According to GGA-PBEsol, RbInGeBr6 in P312, trigonal has a C33 of 11.18 GPa, a C44 of 5.32 GPa, a Voigt-Reuss-Hill Poisson ratio ν_VRH of 0.344, a polycrystalline longitudinal elastic wave velocity v_l of 2.184 km/s, a speed of sound (shear waves, polycrystal) of 1.066 km/s and a Debye temperature from elastic wave velocities of 107.6 K. According to PBE0, VInF3 in Pm-3m has a magnetic moment per atom of 0.0 μ_B/atom. At the PBE0-1/3 level, Cd6S3Se2Te in R3m, rhombohedral shows a calculated band-gap energy of 1.9 eV. According to GGA-PBEsol, MgCd4Te5 in I-4m2 (-3% biaxial strain in the (001) plane) has a cell volume per atom of 33 Å^3/atom. According to r²SCAN, TiTaGaC in P-3m1, trigonal (keeping the HfTaGaC lattice) has a lowest zone-center optical phonon frequency (negative if imaginary) of 67.20 cm-1. According to GGA-PBEsol, CdPb4S2Se3 in Imm2 has a ΔE_f of -0.3 eV atom⁻¹. According to GGA-PBEsol, Mo2SnP in Pmn21, orthorhombic has a ΔE_f of -0.2 eV atom⁻¹. At the RPA@r²SCAN level, Co4NbV3 in I4/mmm, tetragonal shows a ΔE_f of 0.0 eV atom⁻¹. According to GGA-PBEsol, MgGeO3 ilmenite (-3% [0001] uniaxial strain, lateral dimensions fixed) (remark: without LO-TO splitting) has a highest-frequency Γ mode without LO–TO splitting of 715 cm-1. Measurements on unstrained MgGeO3 (R-3) find a highest zone-centre phonon of 719 cm⁻¹ (powder, 293 K, Raman spectroscopy). At the HSE level, KNO2 in Imm2, orthorhombic shows a calculated band-gap energy of 4.5 eV. At the evGW0@r²SCAN level, MgSc2HfO6 in R3, rhombohedral shows a calculated direct band gap of 7.439 eV. According to HSE, MgAuZn in Pm, monoclinic has a ΔE_f of -0.3 eV atom⁻¹.